When chalcopyrite ZnGeP2 [I-42d] is calculated with HSEsol, the calculated band gap is 1.86 eV. Experiment gives it a band gap of 2.1 eV (chalcopyrite). We ran GGA-PBE on the (010) facet of SnSiO4 [Cmmm] (9.7 Å film) and found that its electron affinity is 5.64 eV. We ran vdW-DF2 on Mn2SSe [P3m1] (remark: not the ground state; doubtful) and found that its density of states within about 0.2 eV of the Fermi level is 0.375 states/eV per atom and its spin polarisation near the Fermi level is -36.09 %. We ran GGA-PBE on Ge incorporated on the Al sublattice (Ge_Al) in AlCu [P-6m2] (1 in 18) (remark: doubtful) and found that its substitution energy is 0.82 eV. When SiGe [Pmma] is calculated with SCAN (remark: doubtful: it includes the strain energy of another functional's geometry), the formation energy is 0.03 eV per atom. We ran PBE+D3(BJ) on a 2D sheet of SnCuO2 [P4mm] (1 layer) (remark: doubtful) and found that its density of states within about 0.2 eV of the Fermi level is 0.249 states/eV per atom. When Ga2Al2SbAs3 [Pm] is calculated with GGA-PBE, the bulk modulus is 59 GPa. When a neutral C vacancy (V_C) (3-fold site) in ZrSiC2 [P6_3mc] (32-atom cell) is calculated with HSE, the calculated gap between filled and empty levels is 0.000 eV. When a neutral La vacancy (V_La) in LaPb3 [P4/mmm] (under +1% of biaxial strain in the (001) plane, 32-atom cell, La-rich) is calculated with GGA-PBEsol, the formation energy is 2.43 eV. We ran PET-OMat-S+D3(BJ) (machine-learned potential) on alpha-V2O5 and found that its volume is 12.9 Å³ per atom. When V2O5 (Pmmn) is measured, the volume is 12.65 Å³/atom (diffraction). When a thin film exposing the (010) face of HfVO4 (about 13 Å thick ({110} on the underlying tetragonal axes), with S for the outermost O) is calculated with GGA-PBEsol, the density of states within about 0.2 eV of the Fermi level is 0.543 states/eV per atom, the spin polarisation near the Fermi level is 96.45 % and the largest spin moment on one atom is 0.998 μB. We ran LDA on In2TeSe [C2/m] and found that its hole mass (harmonic mean over directions) is 0.247 m_e.